r2SCAN, at 300 K with vibrations gives tetragonal Sc2CuGa8 in P4/mmm a V(300 K) from r2SCAN with phonon contributions of 17.03 Å³/atom.
r2SCAN, at 300 K with vibrations gives hexagonal Hf3AlB8 in P6/mmm a V(300 K) from r2SCAN with phonon contributions of 9.68 Å³/atom.
r2SCAN, at 300 K with vibrations gives cubic Ba6Mg23 in Fm-3m a V(300 K) from r2SCAN with phonon contributions of 30.98 Å³/atom.
r2SCAN, at 300 K with vibrations gives Pd2Tl in Pnma a V(300 K) from r2SCAN with phonon contributions of 17.64 Å³/atom.
r2SCAN, at 300 K with vibrations gives PbGa2O4 in Ama2 a V(300 K) from r2SCAN with phonon contributions of 15.29 Å³/atom. When PbGa2O4 (Ama2) is measured, the volume is 15.07 Å³/atom (diffraction).
r2SCAN, at 300 K with vibrations predicts that Fe2Ni3 in C2/m has a V(300 K) from r2SCAN with phonon contributions of 11.22 Å³/atom.